- Ge2Sn (I41/amd): GFN1-xTB (tight binding) average volume per atom 26.7 Å3/atom
- ZB InP, +2% biaxial strain parallel to (110): MACE-MPA-0 (machine-learned potential) average volume per atom 27.4 Å3/atom; vs expt.: unstrained InP (F-43m): volume 25.27 Å³/atom (diffraction)
- CuIrNb2 (Pmm2): r²SCAN+D3(BJ)-ATM average volume per atom 15.3 Å3/atom
- LaAl4 (I4/mmm): DFT (PBE) average volume per atom 21.3 Å3/atom
- SnGeSi4 (I-4m2): GFN1-xTB (tight binding) average volume per atom 23.8 Å3/atom
- rock-salt KBr (Fm-3m): DFT (PBEsol) average volume per atom 35.2 Å3/atom; vs expt.: volume 35.94 Å³/atom (diffraction)
- galena (PbS) (Fm-3m), +1.2% biaxial strain parallel to (001): r2SCAN meta-GGA average volume per atom 27.2 Å3/atom; vs expt.: unstrained PbS (Fm-3m): volume 25.98 Å³/atom (200 K, diffraction)
- Ga2AlP2N (I-4m2): DFT (PBEsol) average volume per atom 17.0 Å3/atom
- scheelite-type WBaO4: DFT-LDA average volume per atom 15.8 Å3/atom
- YNiSb (F-43m): PET-OMat-S (machine-learned potential) average volume per atom 21.4 Å3/atom; vs expt.: volume 20.96 Å³/atom (diffraction)
- rock-salt NaBr: DFT (PBEsol) average volume per atom 26.1 Å3/atom; vs expt.: volume 26.64 Å³/atom (diffraction)
- AlCo2Nb (P4/mmm): r2SCAN meta-GGA average volume per atom 12.6 Å3/atom
- SnBiAu2 (P-6m2): DFT (PBE) average volume per atom 25.5 Å3/atom
- CaCu5-type LaCu5 (P6/mmm): r2SCAN meta-GGA average volume per atom 15.5 Å3/atom
- rock-salt BaO (Fm-3m), at 3 GPa: DFT (PBEsol) average volume per atom 20.0 Å3/atom
- Zn2Na (Fd-3m): DFT-LDA average volume per atom 16.9 Å3/atom